Computed values

PtS2 (space group Pnnm) | HSE06 | computed band gap: 0.00 eV [measured: PtS2 (P-3m1): band gap = 0.7 eV (powder, quoted from Hulliger)]
CS2 (space group Cmce), P = 3 GPa | rVV10 | computed band gap: 2.13 eV
α-SnS (space group Pnma), +1.6% equibiaxial strain in (001) | HSE06 | computed band gap: 1.58 eV [measured: unstrained SnS (Pnma): band gap = 1.1 eV]
PbBr2 (space group Pnma), cell parameters taken from PbCl2 | PBEsol | computed band gap: 2.84 eV
MgScAg2 (space group P4/mmm) | r²SCAN | computed band gap: 0.00 eV
La2Ti2SiO9 (space group C2/m) | evGW@r²SCAN | computed band gap: 5.64 eV
PtS (space group P42/m), +1% equibiaxial strain in (100) | r²SCAN | computed band gap: 0.29 eV [measured: unstrained PtS (P42/mmc): band gap = 0.64 eV (thermal gap)]
TaNb3Mo3Al (space group R3), -1.5% equibiaxial strain in (11-20) | PBEsol | computed band gap: 0.00 eV
SnS2 (space group P21/c) | TASK | computed band gap: 3.01 eV [measured: SnS2 (hexagonal, P-3m1): band gap = 2.3 eV]
alpha-V2O5, under +1.5% shear between [001] and [010] | r²SCAN | computed band gap: 2.03 eV [measured: unstrained V2O5 (Pmmn): optical gap = 2.31 eV (powder, diffuse reflectance)]
Zr6AuSn (space group Pm-3) | OFR2 | computed band gap: 0.00 eV
InGaAlP3 (space group I4mm) | r²SCAN | computed band gap: 0.00 eV
GaS (space group Fm-3m), cell parameters taken from GaSe | MS-B86bl | computed band gap: 0.00 eV [measured: unstrained GaS (P63/mmc): band gap = 2.5 eV]
ordered Sr0.5Ca0.5Te2 (space group P4/nbm) | HSE12s | computed band gap: 0.76 eV
Ta3Pb (space group I-42m), -4.5% biaxial strain in the (110) plane, other dimensions held | r²SCAN+rVV10 | computed band gap: 0.00 eV [measured: unstrained Ta3Pb (Pm-3n): band gap = 0 eV (a metal, no gap)]
TaNb2SiC4 (space group P3m1), P3m1 order with 40% unlike pairs | BEEF-vdW | computed band gap: 0.00 eV
Ce2Ir3PdSi4 (space group P-4m2), P = 7.5 GPa | HSE06 | computed band gap: 0.00 eV
Sc2Co2Al (space group Immm) | PBEsol | computed band gap: 0.00 eV
Rb2NaHoF6 (space group I4/m) | CAM-B3LYP | computed band gap: 10.80 eV
C7H6As2 (space group P21), cell parameters taken from C7H6P2 | GW (G0W0 from PBEsol) | computed band gap: 3.36 eV
Bi2Te3-type In2Te3 (space group R-3m), +0.75% uniaxial strain along [11-20] | rVV10 | computed band gap: 0.00 eV [measured: unstrained In2Te3 (F-43m): band gap = 1.2 eV]
UBi2O6 (space group P-3m1), +3% equibiaxial strain in (0001) | PBEsol+SOC | computed band gap: 1.39 eV
MoMn3Se4 (space group P-43m), cell parameters taken from MoMn3Te4 | PBEsol (remark: doubtful) | computed band gap: 0.00 eV
C2I4O2Pt2 (space group C2/c) | HSE06+D3(BJ) | computed band gap: 2.56 eV